Calculated properties

GAM predicts that Sn4Si3C in P3m1, trigonal ((0001) in-plane biaxial strain of +2.25%, no out-of-plane cell relaxation) has a calculated band-gap energy of 0.00 eV.

DFT-LDA gives Ga5InB2N8 in R3m, rhombohedral a calculated band-gap energy of 0.99 eV.

BLYP gives rock-salt TiC in Fm-3m a calculated band-gap energy of 0.00 eV.

HSE06 hybrid DFT predicts that TiRb2Cl4Br2 in I4/mmm, tetragonal (biaxial ε_∥ = +0.8%, (001) plane) has a calculated band-gap energy of 3.10 eV.

HSE06 hybrid DFT gives Cd4STe3 in P3m1, trigonal a calculated band-gap energy of 1.11 eV.

PBEsol0 predicts that Mg5ZnO6 in P-4m2 has a calculated band-gap energy of 4.68 eV.

DFT (PBEsol) gives SnInZn6 in P-6m2, hexagonal a calculated band-gap energy of 0.00 eV.

DD-PBE0 predicts that Sn2CaSrTe2S2 in P2/m, monoclinic has a calculated band-gap energy of 1.44 eV.

HSE06 hybrid DFT predicts that BaNbAuAs2 in I-4m2 (on the lattice of BaNbNiAs2) has a calculated band-gap energy of 0.00 eV.

HSE06 hybrid DFT gives Ag2Ba2Se3 in C2/m, monoclinic a calculated band-gap energy of 2.02 eV.

HSE06 hybrid DFT predicts that Sn2GeSi5 in P-42m, tetragonal (uniaxial strain ∥ [110]: +3%) has a calculated band-gap energy of 0.55 eV.

TM gives PtCo in Pmma, orthorhombic (remark: not the ground state) a calculated band-gap energy of 0.00 eV. In experiments on PtCo (P4/mmm), the band gap is 0 eV (metallic, no gap).

MS-B86bl gives SnZrBa2O6 in Fm-3m, cubic (under an applied pressure of 4 GPa) a calculated band-gap energy of 4.52 eV. Measurements on BaZr0.5Sn0.5O3 (alloy, Pm-3m) at ambient pressure find a band gap of 4.2 eV (UV-vis diffuse reflectance at room temperature).

DFT (PBEsol) gives Fe5ZrO3 in P31m, trigonal a calculated band-gap energy of 0.00 eV.

HSE06 hybrid DFT gives Hf2PdSi2 in Immm a calculated band-gap energy of 0.00 eV.

r2SCAN meta-GGA predicts that GaIn3As4 in P3m1, trigonal has a calculated band-gap energy of 0.00 eV. Experiment gives GaIn3As4 (alloy, F-43m) a band gap of 0.57 eV (13 K, photoluminescence).